Bi₂Cu₂O₄SSeZr in Cmcm by MACE-MPA-0 (machine-learned potential) → atomic volume 15 Å³ per atom
Ga6AsSb5 in Pmm2 by DFT-r2SCAN → isotropic shear modulus μ (Hill approximation) 36.84 GPa, aggregate Young's modulus Y (VRH) 90.88 GPa, ν (Hill average) 0.234, H_V (empirical estimate) 5.563 GPa, polycrystalline P-wave velocity 4.393 km/s
cadmium mercury selenide Cd₂HgSe₃ in P3m1 by PET-OMAD-S (machine-learned potential) → isotropic shear modulus μ (Hill approximation) 14.61 GPa, aggregate Young's modulus Y (VRH) 40.01 GPa, elastic modulus C11 75.62 GPa, elastic modulus C12 41.21 GPa, elastic modulus C13 36.42 GPa, elastic modulus C33 79.37 GPa
WPt4Ag3 in I4/mmm by WC → calculated E_gap 0.0 eV
Ir₄La₂NOSi₄ in P4/mmm by DFT-r2SCAN → average DOS within approximately ±0.4 eV of the Fermi level 0.322 states/eV per atom
FIPb, two-dimensional (2D) nanosheet, uniaxial strain ε_yy = +2%, y in-plane and ⊥ shortest lattice vector by DFT-PBEsol → lowest ω_opt(Γ) (< 0 if imaginary) 35.95 1/cm
barium calcium telluride BaCaTe₂ in P4/mmm by PET-OMAD-S (machine-learned potential) → atomic volume 37 Å³ per atom
intermetallic Co₃Ga₂Sn₂ in R-3m by PET-OMat-S (machine-learned potential) → bulk modulus K 124 GPa
Hg₅Se₄Te in P3m1 by optB88-vdW (remark: doubtful: it includes the strain energy of another functional's geometry) → ΔH_f -0.2 eV/atom
Bi₂IInS₄ in C2/m by DFT-PBEsol → ΔH_f -0.5 eV/atom
intermetallic NbRuIrCu in Pmmm, ε_biax = -1.2% in the (001) plane by DFT-r2SCAN → average DOS within approximately ±0.2 eV of the Fermi level 0.897 states/eV per atom, average Fermi velocity 2.852 10⁵ m/s, E_strain 4.708 meV/atom, average of the two in-plane principal stresses (tension taken as positive) -4.438 GPa
C8H12 in C2/c, at 4 GPa by r2SCAN+D3(BJ) → lowest ω_opt(Γ) (< 0 if imaginary) 102.5 1/cm
CInSSc in P2/m by PET-MAD-S 1.6 (machine-learned potential) → bulk modulus K 118 GPa
tin cadmium selenide Sn₅CdSe₆ in C2/m by MACE-MPA-0 (machine-learned potential) → isotropic shear modulus μ (Hill approximation) 18.20 GPa, aggregate Young's modulus Y (VRH) 48.37 GPa, ν (Hill average) 0.329, polycrystalline P-wave velocity 3.437 km/s, shear sound speed (polycrystalline) 1.735 km/s, Θ_D (elastic) 193.0 K
intermetallic Sc₂Ag in I4/mmm by DFT-PBEsol → ΔH_f -0.2 eV/atom
α-CdP₂ by DFT-PBEsol → atomic volume 23 Å³ per atom; vs measured: volume = 23.07 Å³/atom (diffraction)
intermetallic Cu₄NiAl₅ in P4/mmm by DFT-r2SCAN → volumetric mass density 5.885 g/cm3, mean nearest-neighbour (NN) spacing 2.528 Å, a 2.945 Å, unit-cell parameter c 14.57 Å, mean distance between the copper site and the 8 closest atoms 2.554 Å
α-B in R-3m, uniaxial [11-20] strain of +1.6%, laterally clamped by DFT-HSE06 → calculated smallest direct gap 2.597 eV, harmonic mean of the directional hole effective masses 0.279 m0, E_strain 2.572 meV/atom, σ (uniaxial, tension positive) 7.226 GPa; vs measured: B (amorphous): smallest direct gap = 2.08 eV (298 K, onset of direct absorption, tentative assignment, 0.37 um film, optical absorption); unstrained B (β-rhombohedral, R-3m): hole mass = 1.8 m_e
intermetallic GaSnBi in I4mm, ε_biax = -0.5% in the (100) plane by DFT-PBEsol → atomic volume 25 Å³ per atom
intermetallic AgCo₈ in I4/mmm by PET-OMat-S (machine-learned potential) → lowest ω_opt(Γ) (< 0 if imaginary) 114.1 1/cm
intermetallic Zr₄Cu in C2/m by DFT-r2SCAN → mean distance between the copper site and the 12 closest atoms 3.049 Å
intermetallic SrLi₆Zn₄ in P-6m2, cell parameters taken from SrMg₆Zn₄ by DFT (LDA) → average DOS within approximately ±0.4 eV of the Fermi level 0.513 states/eV per atom
Ba₂H₃N₃Sr₄ in C2/m, under biaxial strain of +1.5% in the (010) plane, other dimensions fixed by r2SCAN+rVV10 → E_strain 2.549 meV/atom, average of the two in-plane principal stresses (tension taken as positive) 1.299 GPa
Cd₂Cs₂Cu₂SSe₃ in Cm by DFT-HSE06 → calculated smallest direct gap 3.190 eV, harmonic mean of the directional hole effective masses 1.014 m0
platinum telluride PtTe in P6₃/mmc, cell parameters taken from MgTe by DFT (LDA) → average DOS within approximately ±0.2 eV of the Fermi level 0.710 states/eV per atom, average Fermi velocity 4.927 10⁵ m/s
hafnium zirconium nitride HfZr₄N₅ in I4/mmm, ε_biax = +1.5% in the (110) plane by DFT-r2SCAN → atomic volume 12 Å³ per atom
lead mercury sulfide PbHgS₂ in P3m1, at p = 2 GPa by DFT-PBEsol → CBM effective mass 0.34 m0
strontium hafnium niobium selenide Sr₂HfNbSe₆ in P4/mmm by optB88-vdW → atomic volume 28 Å³ per atom
intermetallic TaV₄Mo in Cmmm by DFT-HSE06 → ΔH_f 0.0 eV/atom
As₂Ga₂In₅P₅ in Imm2 by DFT-r2SCAN → a 4.114 Å, unit-cell edge length b 4.121 Å, unit-cell parameter c 41.00 Å, volumetric mass density 4.865 g/cm3, mean nearest-neighbour (NN) spacing 2.504 Å
HfNaNbO₆Sr in F-43m, ε_biax = +1% in the (001) plane by DFT-PBEsol (remark: doubtful) → harmonic mean of the directional hole effective masses 1.462 m0
Mg₃Pb₃Se₅Te in P3m1 by DFT-PBEsol → calculated smallest direct gap 1.296 eV